Calculated properties

zinc-blende SrTe / HSE06 / computed minimum direct energy gap: 3.676 eV; vs measured: SrTe (Fm-3m): smallest direct gap = 3.6 eV (optical spectroscopy)
SnSO (P2<sub>1</sub>2<sub>1</sub>2, #18), at the lattice parameters of PbSO / HSE06 (remark: doubtful) / computed minimum direct energy gap: 1.065 eV
K2PtS2 (Cmc21), at 2 GPa / r2SCAN / computed minimum direct energy gap: 2.046 eV
Fr<sub>2</sub>Ga<sub>2</sub>P<sub>2</sub>O (C2/m, #12) / PBEsol / computed minimum direct energy gap: 1.070 eV
MgZrIrTl (F-43m, #216) / evGW0@r2SCAN / computed minimum direct energy gap: 1.126 eV
Cs<sub>2</sub>YbCl<sub>4</sub> (I4/mmm, #139), (001) biaxial strain, ε = +0.75% / r2SCAN50 / computed minimum direct energy gap: 6.936 eV / strain-induced change in total energy: 0.573 meV per atom / average in-plane stress (tensile positive): 0.340 GPa
CsAuPbTe<sub>2</sub> (Cmme, #67), at the lattice parameters of CsAuCdTe<sub>2</sub> / r2SCAN+D3(BJ) / computed minimum direct energy gap: 0.404 eV
ScGaAlN<sub>3</sub> (Imm2, #44) / WC / computed minimum direct energy gap: 2.045 eV
GaAlSeS (P3m1), -3% biaxial strain in the (0001) plane, other dimensions held / HSE06+D3(BJ) / computed minimum direct energy gap: 3.156 eV
Sr<sub>4</sub>SnTe<sub>5</sub> (I4/mmm, #139) / HSE06 / computed minimum direct energy gap: 1.219 eV
BeAg2GeS4 (I-4, #82) / HSE06 / computed minimum direct energy gap: 2.663 eV / hole eff. mass (directional harmonic avg.): 0.673 m₀
GeSi5C6 (C222) / HLE16 / computed minimum direct energy gap: 2.196 eV
CuNbO3 (C2/m) / AM05 / computed minimum direct energy gap: 1.122 eV; vs measured: smallest direct gap = 2.09 eV (powder, diffuse reflectance)
wurtzite InP, +1.5% uniaxial deformation along [1-100] / PBEsol / computed minimum direct energy gap: 0.560 eV; vs measured: InP (P63mc): band gap = 1.42 eV (nanostructure, 300 K, photoluminescence)
PdPbF<sub>6</sub> (R-3, #148), (0001) biaxial strain, ε = +1% / optB88-vdW / computed minimum direct energy gap: 1.874 eV
ZrHf<sub>2</sub>SSe<sub>5</sub> (P3m1, #156) / r2SCAN / computed minimum direct energy gap: 1.257 eV
solid hydrogen peroxide (HO) / r2SCAN+D3(BJ) / computed minimum direct energy gap: 5.466 eV
Na2La4Ta2S11O (P1), at 4.5 GPa / r2SCAN / computed minimum direct energy gap: 1.723 eV
MgCdO<sub>2</sub> (R3m, #160), under 2 GPa pressure / LDA / computed minimum direct energy gap: 0.754 eV
ScAgO<sub>2</sub> (P6<sub>3</sub>/mmc, #194), under 16 GPa pressure / GW (G0W0@r2SCAN) / computed minimum direct energy gap: 3.926 eV
CsNaLiP (R3m, #160), at the lattice parameters of CsNaLiAs / B3PW91 / computed minimum direct energy gap: 1.185 eV
Rb<sub>2</sub>KIrCl<sub>6</sub> (I4/m, #87) / HSE06 / computed minimum direct energy gap: 3.635 eV
CaMg<sub>2</sub>Sb<sub>2</sub> (P-3m1, #164), +1.5% uniaxial deformation along [11-20] / HSE06 / computed minimum direct energy gap: 1.937 eV
cubic BAs (F-43m), at 6 GPa / DSH / computed minimum direct energy gap: 4.277 eV; vs measured: BAs (zinc blende, F-43m) at ambient pressure: smallest direct gap = 4.12 eV (300 K, spectroscopic ellipsometry)
GaAl<sub>2</sub>N<sub>3</sub> (Imm2, #44) / DSH / computed minimum direct energy gap: 5.176 eV; vs measured: GaAl2N3 (alloy, P63mc): band gap = 4.87 eV (film, optical transmittance and reflectance)
MgPtO<sub>3</sub> (Cmcm, #63) / DD-RSH-CAM / computed minimum direct energy gap: 4.507 eV
MgWO<sub>4</sub> (I4<sub>1</sub>/a, #88) / DSH / computed minimum direct energy gap: 5.823 eV; vs measured: MgWO4 (wolframite, monoclinic, P2/c): band gap = 4.06 eV
Ca<sub>2</sub>PtSe (R-3m, #166) / HSE06 / computed minimum direct energy gap: 1.496 eV
Al3P2As (Imm2) / HSE06 / computed minimum direct energy gap: 2.276 eV
InAlSb<sub>2</sub> (R3m, #160) / HSE06 / computed minimum direct energy gap: 1.023 eV
BaMgO<sub>2</sub> (P4/nmm, #129) / r2SCAN-L / computed minimum direct energy gap: 3.054 eV
TiBr<sub>2</sub> (R3m, #160), at the lattice parameters of TiCl<sub>2</sub> / LC-ωPBE / computed minimum direct energy gap: 5.546 eV